With PBEsol+SOC, we obtain for As1 Ru2 S1 in Pmm2, No. 25 (pressure: 5 GPa) a mean density of states in a window of roughly ±0.2 eV centred on E_F of 0.512 states/eV per atom and an average band velocity magnitude at E_F of 3.681 10⁵ m/s.
Calculations on K1 Na2 S3 in Amm2, No. 38 with PET-MAD-S 1.6 (machine-learned potential) yield a G_Hill of 10.84 GPa and a Young's modulus (Voigt–Reuss–Hill average) of 28.39 GPa.
With PBEsol, we obtain for GaFeO3 in R-3 (-4.5% uniaxial strain along [1-100], other dimensions held) a total magnetic moment per atom of 0.00 μB/atom. In experiments on unstrained GaFeO3 (orthorhombic Pc2_1n, Pna21), the saturation moment per atom is 0.09 μB (ceramic, 5 K, vibrating sample magnetometry).
With PBEsol, we obtain for Hf1 Nb1 O6 Sr2 in Pmmm, No. 47 a ΔE_f of -3.20 eV per atom.
Calculations on N2 Nb1 Ti1 in Pmm2, No. 25 with SevenNet-l3i5 (machine-learned potential) yield a ΔE_f of -1.27 eV per atom.
Calculations on Cd1 Pb1 S1 Se1 in R3m, No. 160 with PBEsol yield an atomic volume of 23.9 Å^3/atom.
With PBEsol, we obtain for spinel Y₂CdS₄ a m_h* (harmonic average over directions) of 0.485 m₀.
With r2SCAN, we obtain for Ag2Se in Pn-3m a theoretical band gap of 1.72 eV. As measured, Ag2Se (β) has a band gap of 0.07 eV.
Calculations on Ge1 Sn1 in R3m, No. 160 with r2SCAN (remark: doubtful: it includes the strain energy of another functional's geometry) yield a ΔE_f of 0.11 eV per atom.
With PBE, we obtain for CsAg3O2 in P-3m1 (-0.8% biaxial strain in the (0001) plane) a strain along the (0001) plane normal of 0.697 %.
With mBJ, we obtain for Mg3 S2 Se2 Zn1 in P3m1, No. 156 (fixed Cd₃ZnS₂Se₂ cell) a m_h* (harmonic average over directions) of 0.827 m₀.
With BLYP, we obtain for Na6 O1 S5 in P31m, No. 157 (under biaxial strain of -1.5% in the (0001) plane) an E_strain of 2.028 meV per atom and a mean in-plane stress (negative in compression) of -0.933 GPa.